{"formula": "Cs2Te", "sg": "I-42d", "xc": "r2SCAN+rVV10", "ΔH_f [eV atom⁻¹]": -1.2, "experimental value": "Cs2Te (Pnma): formation enthalpy -361.42 kJ/mol, or -1.2486 eV/atom (solution calorimetry)"}
{"formula": "ordered K0.5Li0.5O", "sg": "Cmme", "xc": "r2SCAN meta-GGA", "ΔH_f [eV atom⁻¹]": -1.3}
{"formula": "Sc3HfIrPt3BiSb3", "sg": "R3m", "xc": "GGA-PBEsol", "ΔH_f [eV atom⁻¹]": -1.0}
{"formula": "Hg4AgSbTe3", "sg": "P-43m", "xc": "r2SCAN+rVV10", "ΔH_f [eV atom⁻¹]": 0.0}
{"formula": "ZnTa2O5", "sg": "P1", "xc": "r2SCAN meta-GGA", "ΔH_f [eV atom⁻¹]": -2.7}
{"formula": "VIrBi2Te6", "sg": "Pmn2_1", "xc": "r2SCAN+rVV10", "ΔH_f [eV atom⁻¹]": -0.3}
{"formula": "BiGaO2(CO3)", "sg": "C2/m", "xc": "r2SCAN+rVV10", "ΔH_f [eV atom⁻¹]": -1.7}
{"formula": "AlFe3", "sg": "Pm-3n", "xc": "r2SCAN meta-GGA", "ΔH_f [eV atom⁻¹]": -0.1, "experimental value": "AlFe3 (Fm-3m): formation enthalpy -78 kJ/mol (assessed experimental data)"}
{"formula": "SnFe3Sc2", "sg": "P-3m1", "case": "no spin", "xc": "r2SCAN meta-GGA", "ΔH_f [eV atom⁻¹]": 0.5}
{"formula": "Zn2NiMnGe2", "sg": "P-4m2", "xc": "r2SCAN meta-GGA", "ΔH_f [eV atom⁻¹]": -0.1}
{"formula": "BaCl2", "sg": "P4_2/mnm", "xc": "r2SCAN+rVV10", "ΔH_f [eV atom⁻¹]": -2.9, "experimental value": "BaCl2 (α, Pnma): formation enthalpy -858.6 kJ/mol (298.15 K, solution calorimetry)"}
{"formula": "PdCu7O6", "sg": "C2/m", "xc": "r2SCAN+U", "ΔH_f [eV atom⁻¹]": -0.7}